hybrid DFT (HSE06) gives ZnMnP (P4/nmm, No. 129) (remark: doubtful: it relaxed to a cell whose proportions differ from the given one's by over 8%) a D(E) averaged from about 0.2 eV below to about 0.2 eV above EF of 0.112 states/eV per atom, a spin polarization near the Fermi level of 0.38 % and a maximum spin magnetic moment on a single atom of 3.991 μ_B. DFT (LDA) predicts that Pd₂AuSn₂ (P3̄m1, No. 164) has a D(E) averaged from about 0.2 eV below to about 0.2 eV above EF of 0.293 states/eV per atom. AM05 predicts that Na₂Ga₂TeSe₃ (C2, No. 5) has a volume of 28.3 A^3/atom. DFT (r2SCAN) predicts that Sn₃PbTe₄ (Pm3̄m, No. 221) has a volume of 33.0 A^3/atom. hybrid DFT (HSE06) predicts that BaMgCu₂V₂O₈ (P3̄, No. 147) has a calculated lowest direct band-gap energy E_dir of 3.484 eV. DFT-PBEsol predicts that D03 Ta₃W (Fm3̄m, No. 225) has a D(E) averaged from about 0.2 eV below to about 0.2 eV above EF of 1.014 states/eV per atom, a mean magnitude of the group velocity on the Fermi surface of 6.408 10⁵ m/s, an unscreened plasma energy averaged over polarisation directions of 8.559 eV and a direction-averaged ρλ of 4.895 10⁻¹⁶ Ω m². DFT-PBEsol predicts that LiMgBi (P6₃mc, No. 186) has a Voigt–Reuss–Hill shear modulus of 11.91 GPa, a polycrystalline Young's modulus (Hill) of 31.52 GPa, a C11 of 55.11 GPa, a C12 of 33.55 GPa, a C13 of 17.08 GPa and a C33 of 35.45 GPa. DFT-PBEsol gives L10 PtMn (+1.6% [001] uniaxial strain, lateral dimensions fixed) a net spin moment of 0.00 μB/atom. r²SCAN+rVV10 predicts that lead(II) oxide (PbO) (Pnma, No. 62) (P = 3 GPa) has a calculated energy gap of 1.92 eV. In the lab, PbO (phase not stated) at ambient pressure shows a band gap of 2.8 eV. hybrid DFT (HSE06) predicts that CoPt₂Si₆ (P3̄m1, No. 164) has a calculated energy gap of 0.00 eV. DFT (r2SCAN) predicts that SiGe₅P₈ (Cc, No. 9) (remark: doubtful) has an εs of 16.1. PBE0 predicts that MgGaNO (Pca21) has a calculated energy gap of 4.14 eV. DFT (r2SCAN) gives Ta₂Nb₃C₂N₃ (P6̄m2, No. 187) a volume of 11.1 A^3/atom. hybrid DFT (HSE06) gives BeAg₂TiS₄ (I4̄2m, No. 121) a crystallographic density Dx of 4.095 g/cm^3, a mean nearest-neighbour distance of 2.260 Å, a unit-cell edge length a of 5.259 Å, a unit-cell parameter c of 11.75 Å and an average of the 4 shortest interatomic distances from the Ti site of 2.281 Å. DFT-PBEsol predicts that SrMgAg₅ (I4̄m2, No. 119) has a D(E) averaged from about 0.2 eV below to about 0.2 eV above EF of 0.395 states/eV per atom. DFT-PBEsol gives Ti₅MoCo₄ (P4/mmm, No. 123) (ε_biax = -1.5% in the (110) plane) a volume of 13.0 A^3/atom. CHGNet 0.3.0 (machine-learned potential) predicts that lead dioxide (PbO₂) (I4/m, No. 87) (-4.5% uniaxial strain parallel to [110]) (remark: without LO-TO splitting) has a highest optical phonon frequency at Γ of 551 1/cm. In the lab, unstrained PbO2 (P42/mnm) shows a highest zone-centre phonon of 653 cm⁻¹ (Raman). r²SCAN+SOC gives CsZnTlF₄ (I4mm, No. 107) (+2% uniaxial strain parallel to [001]) a strain energy per atom of 0.762 meV/atom and a uniaxial stress σ (positive in tension) of 0.649 GPa. PBE0-1/3+SOC predicts that Cs₃H₂F (Immm, No. 71) has a volume of 30.5 A^3/atom. DFT (r2SCAN) gives Ba₂Lu₂Ag₂SeS₅ (Cm, No. 8) a volume of 24.6 A^3/atom. MS2 gives tetragonal yttrium dicarbide (-2% uniaxial strain parallel to [110]) a D(E) averaged from about 0.2 eV below to about 0.2 eV above EF of 0.253 states/eV per atom and a mean magnitude of the group velocity on the Fermi surface of 9.273 10⁵ m/s. DFT-PBEsol gives Ta₃NbAl₄ (Pm, No. 6) a frequency of the lowest Γ-point optical mode (negative values denote imaginary frequencies) of 90.06 1/cm. r²SCAN+D3(BJ) predicts that ZrSn₂S₃Se₃ (P3m1, No. 156) (keeping the ZrPt₂S₃Se₃ lattice) (remark: without LO-TO splitting) has a highest optical phonon frequency at Γ of 365 1/cm. SevenNet-0 (machine-learned potential) gives La₃As₂Se (Immm, No. 71) a frequency of the lowest Γ-point optical mode (negative values denote imaginary frequencies) of 62.50 1/cm. SOGGA11 gives Co3Ni (P-6m2) a volume of 11.5 A^3/atom. PET-OMAD-S (machine-learned potential) predicts that Ba3Si5 (P-62m) (remark: without LO-TO splitting) has a highest optical phonon frequency at Γ of 423 1/cm. optB88-vdW predicts that Ti₂CoAl₃ (R3̄m, No. 166) (P = 2 GPa) has a volume of 14.5 A^3/atom. DD-r²SCANH predicts that CdPbBr6 (R-3) has a calculated energy gap of 1.22 eV. r²SCAN+rVV10 predicts that AlSiTe₃ (C2/m, No. 12) has an electron effective mass of 0.44 m0. DFT-PBEsol predicts that SrYAu2Ga2 (P-3m1) has a frequency of the lowest Γ-point optical mode (negative values denote imaginary frequencies) of 68.11 1/cm, a basal-plane ρe-ph at 300 K of 24.81 uOhm cm, a c-axis electron-phonon resistivity at 300 K of 32.00 uOhm cm, an EPC constant λ of 0.365 and an electron MFP at 300 K of 6.633 nm. r²SCAN+rVV10 gives tungsten oxytetrafluoride (WOF₄) (I4, No. 79) (remark: doubtful) a mean nearest-neighbour distance of 1.803 Å and a first-shell ⟨d⟩ at the F site of 1.845 Å. DFT (LDA) predicts that Cs₂Sn₂PSb (P3m1, No. 156) has a frequency of the lowest Γ-point optical mode (negative values denote imaginary frequencies) of 37.69 1/cm.